Simulation summary

| crystal | symmetry | system | measured | theory | remark | workfunction [eV] |
|---|---|---|---|---|---|---|
| NbSe₂ | #166 | freestanding sheet, 4 monolayers | NbSe2 (P63/mmc): work function = 5.9 eV | r2SCAN+rVV10 | - | 5.11 |
| PdNiSi₂ | #26 | (010) slab, 11.7-Å-thick slab | - | DFT (PBEsol) | - | 4.38 |
| half-Heusler YNiBi | #216 | (110) slab, 11.3-Å-thick slab | - | DFT (r2SCAN) | - | 3.56 |
| InGaSeTe | - | neutral In vacancy in a sheet, 36-atom cell | - | DFT (PBEsol) | doubtful | 4.98 |
| Pt₂GeSi | #11 | (010) slab, 5.5-Å-thick slab | - | DFT (PBEsol) | - | 4.83 |
| LiZn | - | (111)-oriented film, approx. thickness 11 Å, Cu instead of the outermost Li | - | DFT-LDA | - | 4.58 |
| PdNiGe₂ | #31 | (100) slab, 3.5-Å-thick slab | - | DFT (PBEsol) | - | 4.87 |
| GaAl | #39 | (100) slab, 9.1-Å-thick slab | - | r2SCAN+D3(BJ) | - | 4.27 |
| TiZrNTe2 | - | Sb substituting for Zr in a sheet, 1 in 7 | - | r2SCAN+D3(BJ) | doubtful | 4.23 |
| NiCuAl | #8 | (010) slab, 6.8-Å-thick slab | - | DFT (PBE) | - | 4.39 |
| InGaSb2 | Cm | (010) surface, 8.6 Å film | - | r2SCAN+D3(BJ)-ATM | - | 4.39 |
| HfTi₂N₃ | #164 | (101̄0) slab, 7.9-Å-thick slab | - | SCAN | - | 4.14 |
| SrRu₂As₂ | #139 | (100) slab, 8.3-Å-thick slab | - | DFT (PBEsol) | - | 4.06 |
| MoTe2 | - | Bi substituting for Te in a sheet, 1 in 24 | - | DFT (PBE) | - | 4.71 |
| GaS | - | point defect Sn_Ga in a sheet, sublattice concentration 1/18 | - | DFT-LDA | - | 4.53 |
| Hf₅CN₄ | #87 | (110) slab, 5.1-Å-thick slab | - | DFT (r2SCAN) | - | 2.61 |
| GeBiSbTe4 | R3m | sheet, 2 layers | - | hybrid DFT (HSE06) | doubtful: the step to a band edge, which was taken from another method's bands, may not hold here | 5.46 |
| GeBi₂Te₄ | #160 | freestanding sheet, 2 monolayers | - | DFT-LDA | doubtful | 4.43 |
| TiPtSe₂Te₂ | #6 | freestanding sheet, 1L nanosheet | - | rev-vdW-DF2 | doubtful | 4.49 |
| Mo₂GeSi₃ | #38 | (010) slab, 9.1-Å-thick slab | - | DFT (PBE) | - | 4.19 |
| rhombohedral graphite (C) | #166 | freestanding sheet, 4 monolayers | C (P63/mmc): work function = 4.8 eV (film, 7 layers, Kelvin probe force microscopy in ultra-high vacuum) | hybrid DFT (HSE06) | - | 4.35 |
| FeNiSi2 | P21 | (100) surface, 13.4 Å film | - | DFT (PBE) | doubtful | 4.60 |
| GeSSe | - | neutral point defect Se_Ge in a sheet, supercell of 36 atoms at an in-plane biaxial strain of -1% | - | DFT (PBEsol) | doubtful | 5.81 |
| CeTe₃ | #63 | freestanding sheet, 1L nanosheet | - | r2SCAN+rVV10 | - | 4.86 |
| NaCl-type ScP | - | (001) slab, 15.9-Å-thick slab | - | BLYP | - | 4.16 |
| AgIn | #187 | (112̄0) slab, 8.1-Å-thick slab | - | DFT (r2SCAN) | - | 4.23 |
| TaNbAsP | #44 | (010) slab, 6.8-Å-thick slab | - | DFT (PBE) | - | 4.70 |
| TaAsP | #12 | (100) slab, 12.1-Å-thick slab | - | DFT (PBEsol) | - | 4.72 |
| MnBi | #194 | (112̄0) slab, 4.1-Å-thick slab | - | DFT (PBEsol) | - | 4.13 |
| TiNbC₂ | #166 | (101̄0) slab, 5.4-Å-thick slab | - | DFT (PBEsol) | - | 4.05 |
| Nb₃VC₂ | #156 | (112̄0) slab, 4.6-Å-thick slab | - | DFT (PBE) | - | 3.45 |
| Cu₃Sn | - | (0001)-oriented film, approximately 9 Å thick | - | r2SCAN+D3(BJ) | - | 4.48 |